DFT results

Task: estimate the PET-OMAD-S (machine-learned potential) result for tetragonal ordered Sn0.3Si0.7 (space group I-4m2).
Answer: formation energy 0.11 eV per atom

Q: What does r2SCAN+rVV10 give for antiperovskite Ca3SnO?
A: The volume is 22.3 Å³ per atom.
In experiments on Ca3SnO (Pm-3m), the volume is 22.59 Å³/atom (diffraction).

Q: What does DFT-PBEsol give for trigonal Au3In4Sn2 (space group P-3m1) (+0.75% [0001] uniaxial strain)?
A: The D(E) averaged from about 0.2 eV below to about 0.2 eV above EF is 0.353 states/eV per atom, the strain energy Es is 0.187 meV atom⁻¹ and the σ (uniaxial, tension positive) is 0.485 GPa.

Task: estimate the DFT-PBE result for monoclinic In3AuSn (space group Cm) (fixed In3CuSn cell).
Answer: D(E) averaged from about 0.2 eV below to about 0.2 eV above EF 0.386 states/eV per atom

Q: What does PET-OMat-S (machine-learned potential) give for monoclinic PdAg3Cu2Sn2 (space group Pm)?
A: The formation energy is -0.06 eV per atom.

Task: estimate the DFT-PBEsol result for wurtzite CdO (+1% isotropic strain within the (11-20) plane).
Answer: strain energy Es 0.678 meV atom⁻¹ and average in-plane normal stress (+ tensile, − compressive) 0.759 GPa

Q: What does PET-OMAD-S (machine-learned potential) give for rhombohedral CdCu4S5 (space group R3m)?
A: The lowest Γ-point phonon frequency excluding acoustic modes (imaginary reported as negative) is 33.49 cm-1.

Q: What does PET-MAD-S 1.6 (machine-learned potential) give for tetragonal In2GaP3 (space group I-4m2) (-1% isotropic strain within the (110) plane) (remark: without LO-TO splitting)?
A: The highest Γ-point phonon frequency is 347 cm-1.

Task: estimate the MACE-MPA-0 (machine-learned potential) result for Ge5Si2C (space group P3m1) (+1.5% uniaxial strain along [11-20]).
Answer: volume 20.0 Å³ per atom

Task: estimate the DFT-PBE result for trigonal Li2CaMgP2O8 (space group P-3).
Answer: formation energy -2.62 eV per atom

Q: What does DFT-PBEsol give for tetragonal Sr2SnTiO6 (space group I4/m) (-1% isotropic strain within the (100) plane)?
A: The strain energy Es is 2.878 meV atom⁻¹ and the average in-plane normal stress (+ tensile, − compressive) is -3.483 GPa.

Task: estimate the DFT-PBE result for orthorhombic WTeMoO9 (space group Amm2).
Answer: volume 13.9 Å³ per atom

Q: What does DFT (LDA) give for tetragonal ordered Ga0.5In0.5N (space group P-4m2)?
A: The calculated E_gap is 0.39 eV.
In the lab, Ga0.5In0.5N (alloy, wurtzite, P63mc) shows a band gap of 1.75 eV (film, 295 K, optical absorption).

Task: estimate the PBE+D3(BJ) result for CuAu-ordered GaAs0.5P0.5 (biaxially strained by -4.5% in the (001) plane, cell otherwise fixed).
Answer: direction-averaged hole mass mh (harmonic mean) 0.173 m_0, strain energy Es 53.81 meV atom⁻¹ and average in-plane normal stress (+ tensile, − compressive) -9.623 GPa

Task: estimate the HSE06@PBE result for cubic LaAlO3 (space group Pm-3m) (-1.5% isotropic strain within the (110) plane).
Answer: calculated E_gap 5.05 eV
As measured, unstrained LaAlO3 (R-3c) has a band gap of 5.6 eV (single crystal, optical measurement).

Q: What does DFT-PBEsol give for monoclinic Ti3SiO8 (space group C2/m) (-1% isotropic strain within the (001) plane)?
A: The strain energy Es is 2.318 meV atom⁻¹ and the average in-plane normal stress (+ tensile, − compressive) is -3.570 GPa.

Q: What does rSCAN give for orthorhombic GeSiCSn (space group Pmm2) (at 10 gigapascals)?
A: The D(E) averaged from about 0.2 eV below to about 0.2 eV above EF is 0.224 states/eV per atom and the mean Fermi velocity ⟨vF⟩ is 9.237 10⁵ m/s.

Q: What does DFT-PBEsol give for tetragonal Cs2ZnF4 (space group I4/mmm) (at 2 gigapascals)?
A: The lattice parameter a is 4.196 Å, the lattice constant c is 14.10 Å, the density is 5.446 g/cm^3, the mean nearest-neighbor separation is 2.297 Å and the mean distance between the zinc site and the 6 closest atoms is 2.061 Å.

Task: estimate the DFT-PBEsol result for trigonal ordered Ge0.25Si0.75O2 (space group P3).
Answer: volume 16.3 Å³ per atom

Task: estimate the DFT-PBEsol result for orthorhombic SrRuO3 (space group Cmcm) (at 20 gigapascals).
Answer: volume 10.8 Å³ per atom
Experiment gives SrRuO3 (Pnma) at ambient pressure a volume of 12.08 Å³/atom (diffraction).

Task: estimate the DFT-PBEsol result for In4P3As (space group Amm2).
Answer: lowest Γ-point phonon frequency excluding acoustic modes (imaginary reported as negative) 46.88 cm-1

Task: estimate the DFT-HSE06 result for SrZnSn2O6 (space group R3) (on the lattice of ZnCdSn2O6).
Answer: calculated minimum direct band gap 3.710 eV

Q: What does DFT-PBEsol give for C40 VSi2 (space group P6422)?
A: The D(E) averaged from about 0.2 eV below to about 0.2 eV above EF is 0.583 states/eV per atom.

Task: estimate the r2SCAN+D4 result for zinc-blende AlP (fixed GaP cell).
Answer: B0 99 GPa
Experiment gives unstrained AlP (F-43m) a bulk modulus of 95 GPa.

Q: What does DFT-PBE give for cubic LiCNi3 (space group Pm-3m)?
A: The B0 is 162 GPa.

Q: What does DFT-PBEsol give for Ag (space group Fm-3m) (at 6 GPa)?
A: The D(E) averaged from about 0.2 eV below to about 0.2 eV above EF is 0.255 states/eV per atom, the mean Fermi velocity ⟨vF⟩ is 14.43 10⁵ m/s and the Tm is 1545 K.
Experiment gives Ag (Fm-3m) at ambient pressure a melting point of 961 °C (>99% pure).

Q: What does DFT-PBEsol give for tetragonal BaSrZr2O6 (space group P4/mmm)?
A: The conduction-band effective mass is 0.48 m_0.

Task: estimate the DFT-PBE result for monoclinic Mg5ZnO6 (space group C2/m) (-0.75% isotropic strain within the (010) plane).
Answer: conduction-band effective mass 0.33 m_0

Task: estimate the LDA+U result for cubic SrTiO3 (space group Pm-3m) (started as Pmmm) (remark: doubtful: it includes the strain energy of another functional's geometry).
Answer: total energy with respect to the Pm-3m structure -0.02 meV atom⁻¹

Q: What does DFT-r2SCAN give for PbTiS3 (space group Pm-3m)?
A: The lattice parameter a is 4.760 Å, the density is 5.410 g/cm^3, the mean nearest-neighbor separation is 2.577 Å, the smallest first-neighbour distance of lead is 3.366 Å and the largest Pb–ligand distance in the first coordination shell is 3.366 Å.
In experiments on PbTiS3 (tetragonal), the density is 5.74 g/cm³ (calculated from X-ray cell).

Task: estimate the PBE+U result for monoclinic Li2Fe2SeO6 (space group C2/m).
Answer: volume 10.8 Å³ per atom

Q: What does DFT (LDA) give for tetragonal HfO2 (remark: doubtful: it includes the strain energy of another functional's geometry)?
A: The energy difference ΔE with respect to the fluorite structure is -20.65 meV atom⁻¹.